| Formula | Symmetry | experiment | Method | R2SCAN gap with the coupling [eV] |
|---|---|---|---|---|
| Cd3CaO4 | Cmmm, no. 65 | - | r²SCAN + SOC | 0.79 |
| Tl2LiNaF8 | P2/m, no. 10 | - | r²SCAN + SOC | 2.84 |
| LaBa2TlF8 | I-4m2, no. 119 | - | r²SCAN + SOC | 5.10 |
| Ruddlesden-Popper distrontium titanate | - | optical gap = 3.46 eV (from a Tauc plot for an indirect gap, at an unstated temperature, by diffuse reflectance, on a powder) | r²SCAN + SOC | 2.43 |
| PbV2O6 (lead(II) metavanadate) | C2/m, no. 12 | PbV2O6 (Pnma): band gap = 2.6 eV | r²SCAN + SOC | 2.34 |
| TaCsB2O6 | Pmn21, no. 31 | - | r²SCAN + SOC | 3.91 |
| BaHf(AsO4)2 | P-3 | - | r²SCAN + SOC | 4.94 |
| YAsS3 | Ama2, no. 40 | - | r²SCAN + SOC | 1.85 |